r2SCAN gives Y3BCl3 [I4132] a net magnetization of 0.00 μB/atom.

r2SCAN predicts that a TiIr$_3$Al$_2$(10-12) slab [#164] has a surface energy per unit area of 1.83 J/m^2.

r²SCAN+rVV10 gives NaTaO$_3$ [#12] an atomic volume of 13.7 Å³ per atom. Experimentally, NaTaO3 (Pnma) has a volume of 11.74 Å³/atom (diffraction).

r²SCAN+U gives Sr$_4$CaMg$_4$Co$_3$(PO$_4$)$_8$ [#1] a theoretical E$_g$ (with SOC) of 3.56 eV.

r2SCAN gives ZrNbSb [#139] an average formation energy E$_f$ for a vacancy set of 1.86 eV.

r²SCAN+rVV10 gives ZrSnTe$_3$ [#62] a net magnetization of 0.00 μB/atom.

r²SCAN, against HSE06's band edges gives Pd$_{\mathrm{Bi}}$ in α-BiNbO$_4$ a position of the defect's donor level below E$_{CBM}$ of 3.44 eV, an E$_A$ − E$_V$ of 1.77 eV and a distance of the deepest charge transition level from the closer band edge of 1.77 eV.

r²SCANh predicts that Cu$_2$CdSiSe$_3$S [#8] has a theoretical energy band gap of 1.60 eV.

r²SCAN+rVV10 gives Ho$_6$RhSb$_2$ [#189] (remark: 4f moments left out) a maximum local magnetic moment of 0.27 Bohr magnetons, a net magnetization of 0.16 T, an absolute value of the spin polarization at E$_F$ of 0.00 % and a lowest energy among non-FM spin configurations, referenced to FM of 23 meV per magnetic atom.

r²SCAN+U predicts that an In$_3$VO$_6$(111) slab [#206] has a surface energy per unit area of 1.03 J/m^2.

r²SCAN+rVV10 predicts that GdPdZn [#189] has a heat of formation of -0.71 eV atom⁻¹.

r2SCAN predicts that MnPd$_3$Ge$_2$ [#62] has a volumetric mass density of 9.55 g/cm3, a decomposition energy (negative if stable) of -6 meV/atom, a cohesion energy of 4.35 eV atom⁻¹ and a N(E$_F$) of 0.29 per eV per atom.

r²SCAN, quasi-harmonic to first order predicts that HgBeS2 [I-42d] has a direction-averaged linear expansion coefficient α$_L$(300 K) computed with the r2SCAN functional of 8.1 10⁻⁶/K, a mean linear CTE (300–1000 K, r2SCAN) of 9.5 10⁻⁶/K, a Grüneisen γ (300 K, r²SCAN) of 0.98 and a r2SCAN thermal pressure coefficient at 300 K of 1.79 MPa/K.

r2SCAN gives ScNiSi [#62] a volumetric mass density of 4.95 g/cm3, a decomposition energy (negative if stable) of -45 meV/atom, a cohesion energy of 5.36 eV atom⁻¹ and a N(E$_F$) of 0.43 per eV per atom.

r2SCAN gives a mullite-type BiMn$_2$O$_5$(100) slab (alternative termination) a surface energy per unit area of 0.82 J/m^2.

r2SCAN predicts that In$_2$SnTe [#115] has a net magnetization of 0.00 μB/atom.

HSE06, as a correction to r²SCAN gives a GaVF$_6$(01-12) slab [#148] a HSE06-calculated ionization energy (IE) of 9.10 eV and an E$_{vac}$ − E$_C$ (HSE06) of 5.38 eV.

r²SCAN+rVV10 gives AuSn$_3$Se$_2$ [#164] a volumetric mass density of 7.97 g/cm3, a decomposition energy (negative if stable) of 71 meV/atom, a cohesion energy of 3.56 eV atom⁻¹ and a N(E$_F$) of 0.28 per eV per atom.

r²SCAN, against HSE06's band edges gives F$_{\mathrm{i}}$ in BaZn$_2$O$_3$ [#71] a position of the defect's donor level below E$_{CBM}$ of 2.54 eV, an E$_A$ − E$_V$ of 0.77 eV and a distance of the deepest charge transition level from the closer band edge of 0.77 eV.

r2SCAN predicts that an ordered Hf$_{0.5}$Zr$_{0.5}$C(110) slab [#123] (remark: on (110), next to C and Hf) has a r2SCAN E$_{act}$ for H$_2$_ads dissociation of 0.58 eV, an energy barrier for dissociating gaseous H$_2$ on the surface (r²SCAN) of 0.45 eV and a DFT-r2SCAN transition-state energy for bond cleavage in H$_2$ of 0.45 eV.

r²SCAN+rVV10 predicts that neutral V$_{\mathrm{Cd}}$ in chalcopyrite CdSiAs$_2$ [#122] (cadmium chemical potential at its upper limit) has an E$_f$ of 2.25 eV.

r2SCAN gives ZnGa$_3$ [#221] a bulk modulus B$_0$ of 65 GPa.

r²SCAN+rVV10 predicts that RbBiCdTe$_3$ [#63] has a net magnetization of 0.00 μB/atom.

r2SCAN gives the (10-11) surface of Ba3Mn2IrO9 [R-3m] a surface energy per unit area of 0.78 J/m^2.